Task: estimate the r²SCAN result for rhombohedral MgCdC2N4 (R-3m) (1/1 superlattice).
Answer: mean lattice thermal conductivity at 300 K 7.184 W/(m K), lattice thermal conductivity across the c axis at 300 K 7.294 W/(m K) and mean lattice thermal conductivity at 300 K with a single isotope of each element 7.267 W/(m K)

Task: estimate the r²SCAN result for BeZnSeTe (P3m1) (at 1.5 GPa).
Answer: mean lattice thermal conductivity at 300 K 22.27 W/(m K), lattice thermal conductivity across the c axis at 300 K 24.20 W/(m K), lattice thermal conductivity along the c axis at 300 K 18.41 W/(m K) and mean lattice thermal conductivity at 300 K with a single isotope of each element 24.55 W/(m K)

Task: estimate the PET-OMAD-S+D3(BJ) (machine-learned potential) result for tetragonal InAl2BN4 (P-42m) (P = 10 GPa).
Answer: mean lattice thermal conductivity at 300 K 68.61 W/(m K), lattice thermal conductivity across the c axis at 300 K 71.38 W/(m K), lattice thermal conductivity along the c axis at 300 K 63.08 W/(m K) and mean lattice thermal conductivity at 300 K with a single isotope of each element 69.40 W/(m K)

Task: estimate the r²SCAN result for zinc-blende BeTe (-0.5% [001] uniaxial strain).
Answer: mean lattice thermal conductivity at 300 K 79.88 W/(m K), lattice thermal conductivity across the c axis at 300 K 80.44 W/(m K), lattice thermal conductivity along the c axis at 300 K 78.75 W/(m K) and mean lattice thermal conductivity at 300 K with a single isotope of each element 161.2 W/(m K)

Task: estimate the PET-OMat-S (machine-learned potential) result for cubic CaMg3Te4 (P-43m).
Answer: mean lattice thermal conductivity at 300 K 3.551 W/(m K) and mean lattice thermal conductivity at 300 K with a single isotope of each element 3.625 W/(m K)

Task: estimate the GGA-PBEsol result for Cd4Te3Se (P-43m).
Answer: mean lattice thermal conductivity at 300 K 4.511 W/(m K) and mean lattice thermal conductivity at 300 K with a single isotope of each element 4.560 W/(m K)

Experiment gives BP (F-43m) a thermal conductivity of 500 W/(m K) (cubic, 298 K).
Q: What does PET-OMat-S (machine-learned potential) give for cubic BP?
A: The mean lattice thermal conductivity at 300 K is 406.9 W/(m K) and the mean lattice thermal conductivity at 300 K with a single isotope of each element is 454.3 W/(m K).

Task: estimate the GGA-PBEsol result for SrMg5N2Sb2 (I4/mmm).
Answer: mean lattice thermal conductivity at 300 K 4.257 W/(m K), lattice thermal conductivity across the c axis at 300 K 4.581 W/(m K), lattice thermal conductivity along the c axis at 300 K 3.608 W/(m K) and mean lattice thermal conductivity at 300 K with a single isotope of each element 4.306 W/(m K)

Task: estimate the PET-OMAD-S (machine-learned potential) result for wurtzite MgTe (P6_3mc).
Answer: mean lattice thermal conductivity at 300 K 8.576 W/(m K), lattice thermal conductivity across the c axis at 300 K 8.267 W/(m K), lattice thermal conductivity along the c axis at 300 K 9.195 W/(m K) and mean lattice thermal conductivity at 300 K with a single isotope of each element 8.845 W/(m K)

As measured, WS2 (P63/mmc) has a thermal conductivity of 53 W/(m K) (bilayer), a thermal conductivity of 124 W/(m K) (in the basal plane, 295 K) and a thermal conductivity of 1.7 W/(m K) (along c, 295 K).
Q: What does PET-OMat-S+D3(BJ) (machine-learned potential) give for rhombohedral WS2?
A: The mean lattice thermal conductivity at 300 K is 126.6 W/(m K), the lattice thermal conductivity across the c axis at 300 K is 188.6 W/(m K), the lattice thermal conductivity along the c axis at 300 K is 2.616 W/(m K) and the mean lattice thermal conductivity at 300 K with a single isotope of each element is 173.1 W/(m K).

Q: What does PET-MAD-S 1.6 (machine-learned potential) give for SrZnAsF (P4/nmm)?
A: The mean lattice thermal conductivity at 300 K is 3.950 W/(m K), the lattice thermal conductivity across the c axis at 300 K is 4.622 W/(m K), the lattice thermal conductivity along the c axis at 300 K is 2.604 W/(m K) and the mean lattice thermal conductivity at 300 K with a single isotope of each element is 3.972 W/(m K).

Task: estimate the r²SCAN result for CsBiTe2 (R-3m) (remark: doubtful: two programs disagree under PBEsol).
Answer: mean lattice thermal conductivity at 300 K 1.213 W/(m K), lattice thermal conductivity across the c axis at 300 K 1.293 W/(m K), lattice thermal conductivity along the c axis at 300 K 1.052 W/(m K) and mean lattice thermal conductivity at 300 K with a single isotope of each element 1.214 W/(m K)

Task: estimate the PET-MAD-S 1.6 (machine-learned potential) result for Si3Ge5 (R3m).
Answer: mean lattice thermal conductivity at 300 K 36.28 W/(m K), lattice thermal conductivity across the c axis at 300 K 43.25 W/(m K) and mean lattice thermal conductivity at 300 K with a single isotope of each element 40.14 W/(m K)

Experiment gives unstrained CdTe (F-43m) a thermal conductivity of 6.3 W/(m K).
Q: What does PET-OMAD-S+D3(BJ) (machine-learned potential) give for zinc-blende CdTe (F-43m) (+1% equibiaxial strain in (110))?
A: The mean lattice thermal conductivity at 300 K is 6.339 W/(m K) and the mean lattice thermal conductivity at 300 K with a single isotope of each element is 6.506 W/(m K).

In experiments on ZnS (cubic, F-43m), the thermal conductivity is 27 W/(m K) (single crystal, undoped). In experiments on unstrained ZnS (F-43m), the thermal conductivity is 27 W/(m K) (300 K). In experiments on unstrained ZnS (wurtzite, P63mc), the thermal conductivity is 27 W/(m K) (in the basal plane).
Q: What does PET-OMAD-S (machine-learned potential) give for 4H-ZnS (+1.6% [0001] uniaxial strain)?
A: The mean lattice thermal conductivity at 300 K is 34.51 W/(m K), the lattice thermal conductivity across the c axis at 300 K is 35.24 W/(m K), the lattice thermal conductivity along the c axis at 300 K is 33.05 W/(m K) and the mean lattice thermal conductivity at 300 K with a single isotope of each element is 38.32 W/(m K).

In experiments on SiO2 (low quartz, P3121) at ambient pressure, the thermal conductivity is 10.4 W/(m K) (single crystal, along c, 298 K). In experiments on SiO2 (low-quartz, P3121) at ambient pressure, the thermal conductivity is 7.6 W/(m K) (298 K, average over crystal directions). In experiments on SiO2 (α-quartz, P3121) at ambient pressure, the thermal conductivity is 6.8 W/(m K) (single crystal, in the basal plane, 273 K).
Task: estimate the PET-OMat-S (machine-learned potential) result for α-quartz SiO2 (P3221) (at 12 GPa).
Answer: mean lattice thermal conductivity at 300 K 14.91 W/(m K), lattice thermal conductivity across the c axis at 300 K 10.52 W/(m K), lattice thermal conductivity along the c axis at 300 K 23.70 W/(m K) and mean lattice thermal conductivity at 300 K with a single isotope of each element 14.97 W/(m K)